DFT results

| formula | symmetry | case | theory | result | experimental value |
|---|---|---|---|---|---|
| yttrium scandium indium nitride (Y2ScInN4) | I-4m2, #119 | Mg_In, 1/4 substitution | DFT (PBEsol) | lattice constant a 4.724 angstrom; unit-cell parameter c 9.373 angstrom; mean dopant–neighbour distance over the 6 closest atoms 2.342 angstrom; change in average atomic volume -0.714 % | - |
| PdIn intermetallic | R-3m, #166 | Cd_In, 1/16 substitution | DFT (PBEsol) | lattice constant a 3.103 angstrom; unit-cell parameter c 12.74 angstrom; mean dopant–neighbour distance over the 12 closest atoms 2.939 angstrom; change in average atomic volume -0.323 % | - |
| In4TeSe2S | P3m1, #156 | Al_In (site 2 of 4), 1/16 substitution | PBE+D3(BJ) | lattice constant a 4.052 angstrom; unit-cell parameter c 16.73 angstrom; mean dopant–neighbour distance over the 4 closest atoms 2.520 angstrom; change in average atomic volume -1.138 % | - |
| Hf3S5Se | - | As_S (site 1 of 2) in a sheet, 20% As substitution | DFT (r2SCAN) | lattice constant a 6.293 angstrom; thickness d from the bottommost to the topmost atom 3.138 angstrom; mean dopant–neighbour distance over the 3 closest atoms 2.698 angstrom; relative change in area per atom -1.389 % | - |
| yttrium thallium zinc phosphide (Y3TlZnP4) | P-43m, #215 | Pb_Tl, 1/4 substitution | DFT (PBE) | lattice constant a 6.465 angstrom; mean dopant–neighbour distance over the 4 closest atoms 2.988 angstrom; change in average atomic volume -1.038 % | - |
| Cs2AgInCl6 double perovskite | Fm-3m | - | DFT (r2SCAN) | lattice constant a 10.51 angstrom; theoretical density 4.009 g/cc; average nearest-neighbor distance 2.792 angstrom; mean Cl–neighbor distance (2 nearest neighbors) 2.628 angstrom | a = 10.481 Å (cubic double perovskite (elpasolite), powder XRD) |
| hcp Ni | P63/mmc | Pt substituting for Ni, 4.17% Pt | DFT (PBEsol) | lattice constant a 2.463 angstrom; unit-cell parameter c 4.047 angstrom; mean dopant–neighbour distance over the 12 closest atoms 2.511 angstrom; change in average atomic volume 2.241 % | - |
| cadmium zinc oxide (CdZnO2) | P3m1, #156 | - | DFT (PBEsol) | lattice constant a 3.371 angstrom; unit-cell parameter c 16.86 angstrom | - |
| δ′-NbN | P63/mmc | - | DFT (PBE) | lattice constant a 2.982 angstrom; unit-cell parameter c 5.564 angstrom; theoretical density 8.286 g/cc; average nearest-neighbor distance 2.213 angstrom; minimum nearest-neighbour distance 2.213 angstrom | a = 2.968, c = 5.549 Å (δ', anti-NiAs type, 298 K); NbN (cubic, Fm-3m): density 8.47 g/cm³ (298 K) |
| calcium zinc phosphide (CaZn2P2) | P-1, #2 | biaxially strained by +1.5% in the (10-10) plane | DFT (PBEsol) | lattice constant a 3.980 angstrom; lattice parameter b 3.980 angstrom; unit-cell parameter c 6.836 angstrom | - |
| MgZnSi2N4 | Pc, #7 | O_N (site 4 of 4), 1/16 substitution | DFT (PBEsol) | lattice constant a 5.042 angstrom; lattice parameter b 5.277 angstrom; unit-cell parameter c 8.137 angstrom; mean dopant–neighbour distance over the 2 closest atoms 1.737 angstrom; change in average atomic volume 1.330 % | - |
| InGaAlP3 | P3m1 | Hg substituting for Al (site 1 of 2), 1 in 6 | DFT (PBEsol) | lattice constant a 3.963 angstrom; unit-cell parameter c 19.49 angstrom; mean dopant–neighbour distance over the 4 closest atoms 2.516 angstrom; change in average atomic volume 0.858 % | - |
| tin silicide (SnSi2) | F222, #22 | P_Si (next to 4 Si), +1.6% biaxial strain in the (110) plane, 1/20 doping | DFT (PBEsol) | lattice constant a 5.693 angstrom; lattice parameter b 5.892 angstrom; unit-cell parameter c 17.71 angstrom; mean dopant–neighbour distance over the 4 closest atoms 2.403 angstrom; change in average atomic volume -0.350 % | - |
| tantalum niobium nitride (Ta2NbN3) | P-6, #174 | Bi_Ta (3-fold site), 25% Bi substitution | DFT (PBE) | lattice constant a 5.410 angstrom; unit-cell parameter c 2.881 angstrom; mean dopant–neighbour distance over the 3 closest atoms 2.419 angstrom; change in average atomic volume 5.425 % | - |
| B2 AuZn | Pm-3m | - | DFT (PBE) | lattice constant a 3.182 angstrom | a = 3.148 Å (β, CsCl type) |
| alpha-Si3N4 | P31c | B substituting for Si (site 2 of 2), 1 in 12 | DFT (PBE) | lattice constant a 7.751 angstrom; unit-cell parameter c 5.582 angstrom; mean dopant–neighbour distance over the 4 closest atoms 1.610 angstrom; change in average atomic volume -2.681 % | - |